DFT results

When TiTa2Al9 in Fmmm (+0.5% biaxial strain in the (001) plane) is calculated with DFT-PBEsol, the lattice parameter along the a axis is 5.433 Å, the b lattice parameter is 8.575 Å, the cell length c is 16.19 Å, the calculated density is 5.746 g/cm³, the average nearest-neighbor distance ⟨dNN⟩ is 2.692 Å and the d_min(Ti–first shell) is 2.671 Å.
We ran DFT-PBEsol on InGa2P3 in #8 (+0.75% [100] uniaxial strain) and found that its lattice parameter along the a axis is 14.72 Å, its b lattice parameter is 3.927 Å, its cell length c is 9.423 Å, its calculated density is 4.399 g/cm³, its average nearest-neighbor distance ⟨dNN⟩ is 2.385 Å and its d_min(Ga–first shell) is 2.346 Å.
When magnesium germanium nitride (MgGeN2) in #160 ((0001) in-plane biaxial strain of +0.75%) is calculated with DFT-PBEsol, the lattice parameter along the a axis is 3.224 Å, the cell length c is 16.15 Å, the calculated density is 4.282 g/cm³, the average nearest-neighbor distance ⟨dNN⟩ is 1.882 Å, the d_min(Mg–first shell) is 2.000 Å and the d_max from Mg to its first coordination shell is 2.143 Å. In the lab, unstrained MgGeN2 (Pna21) shows a density of 4.41 g/cm³ (X-ray density, X-ray powder diffraction).
When SnGeTeSe in #1 is calculated with DFT-PBE, the lattice parameter along the a axis is 6.196 Å, the b lattice parameter is 6.212 Å, the cell length c is 7.408 Å, the calculated density is 5.593 g/cm³ and the average nearest-neighbor distance ⟨dNN⟩ is 2.750 Å.
When RuCo2NiSi8 in #65 ((001) in-plane biaxial strain of -1%) is calculated with DFT-PBEsol, the lattice parameter along the a axis is 7.536 Å, the b lattice parameter is 10.89 Å, the cell length c is 3.833 Å, the calculated density is 5.303 g/cm³, the average nearest-neighbor distance ⟨dNN⟩ is 2.309 Å and the d_min(Co–first shell) is 2.276 Å.
When defect chalcopyrite cadmium selenogallate ((001) in-plane biaxial strain of -1.5%) is calculated with DFT-PBE, the lattice parameter along the a axis is 5.781 Å, the cell length c is 11.16 Å, the calculated density is 5.057 g/cm³, the average nearest-neighbor distance ⟨dNN⟩ is 2.484 Å, the d_min(Cd–first shell) is 2.673 Å and the d_max from Cd to its first coordination shell is 2.673 Å. Experiment gives unstrained CdGa2Se4 (defect chalcopyrite, I-4) a = 5.73, c = 10.7 Å (298 K) and a density of 5.32 g/cm³.
We ran DFT-r2SCAN on TaNb2W3C5 in #8 ((010) in-plane biaxial strain of +2%) and found that its lattice parameter along the a axis is 5.527 Å, its b lattice parameter is 9.280 Å, its cell length c is 5.476 Å, its calculated density is 12.33 g/cm³, its average nearest-neighbor distance ⟨dNN⟩ is 2.119 Å and its d_min(C–first shell) is 2.066 Å.
We ran DFT-PBE on Al3AsSb2 in P3m1 (-1.5% biaxial strain in the (11-20) plane) and found that its lattice parameter along the a axis is 4.256 Å, its cell length c is 10.35 Å, its calculated density is 4.035 g/cm³, its average nearest-neighbor distance ⟨dNN⟩ is 2.564 Å, its d_min(Sb–first shell) is 2.632 Å and its d_max from Sb to its first coordination shell is 2.664 Å.
When Cu6Sn5 in C2/c (-1% biaxial strain in the (001) plane) is calculated with DFT-PBEsol, the lattice parameter along the a axis is 10.78 Å, the b lattice parameter is 7.188 Å, the cell length c is 9.878 Å, the calculated density is 8.556 g/cm³, the average nearest-neighbor distance ⟨dNN⟩ is 2.566 Å and the d_min(Sn–first shell) is 2.601 Å. When Cu6Sn5 (C2/c) is measured, a = 11.022, b = 7.282, c = 9.827 Å (on the paper's own axes). When unstrained Cu6Sn5 (phase not stated) is measured, the density is 8.28 g/cm³ (298 K).
We ran DFT-PBE on PbSi7C8 in #156 and found that its lattice parameter along the a axis is 3.170 Å, its cell length c is 20.94 Å, its calculated density is 4.554 g/cm³, its average nearest-neighbor distance ⟨dNN⟩ is 1.907 Å, its d_min(Si–first shell) is 1.837 Å and its d_max from Si to its first coordination shell is 1.934 Å.
We ran DFT-PBE on BaLa3Sb3S in #187 and found that its lattice parameter along the a axis is 5.515 Å, its cell length c is 12.18 Å, its calculated density is 4.926 g/cm³, its average nearest-neighbor distance ⟨dNN⟩ is 3.060 Å, its d_min(S–first shell) is 2.851 Å and its d_max from S to its first coordination shell is 3.184 Å.
When PtCu2Al in #12 (+1% [100] uniaxial strain) is calculated with DFT-PBE, the lattice parameter along the a axis is 9.284 Å, the b lattice parameter is 2.804 Å, the cell length c is 4.364 Å, the calculated density is 10.65 g/cm³, the average nearest-neighbor distance ⟨dNN⟩ is 2.590 Å and the d_min(Al–first shell) is 2.593 Å.
When NiAs-type molybdenum mononitride (pressure: 5 GPa) is calculated with DFT-PBE, the lattice parameter along the a axis is 2.843 Å, the cell length c is 5.670 Å, the calculated density is 9.202 g/cm³, the average nearest-neighbor distance ⟨dNN⟩ is 2.169 Å, the d_min(N–first shell) is 2.169 Å and the d_max from N to its first coordination shell is 2.169 Å. In the lab, MoN (hexagonal) at ambient pressure shows a density of 9.18 g/cm³ (theoretical density).
When Ba2SnTiO6 in #38 is calculated with DFT-PBEsol, the lattice parameter along the a axis is 8.048 Å, the b lattice parameter is 5.781 Å, the cell length c is 5.806 Å, the calculated density is 6.606 g/cm³, the average nearest-neighbor distance ⟨dNN⟩ is 2.121 Å and the d_min(Ti–first shell) is 1.853 Å.
When YAgGe in #189 (-2% [11-20] uniaxial strain) is calculated with DFT-r2SCAN, the lattice parameter along the a axis is 7.125 Å, the cell length c is 4.235 Å, the calculated density is 7.299 g/cm³, the average nearest-neighbor distance ⟨dNN⟩ is 2.780 Å, the d_min(Ge–first shell) is 2.684 Å and the d_max from Ge to its first coordination shell is 3.014 Å.
When Sr2Hf2SiCl5 in #71 is calculated with DFT-PBEsol, the lattice parameter along the a axis is 3.895 Å, the b lattice parameter is 7.536 Å, the cell length c is 16.02 Å, the calculated density is 5.209 g/cm³, the average nearest-neighbor distance ⟨dNN⟩ is 2.665 Å and the d_min(Si–first shell) is 2.536 Å.